compound, case, experiment, functional, mean atomic volume [Å³ per atom]
L10 HgPd, +4.5% biaxial strain parallel to (001), unstrained HgPd (P4/mmm): volume = 16.95 Å³/atom (diffraction), PBE, 18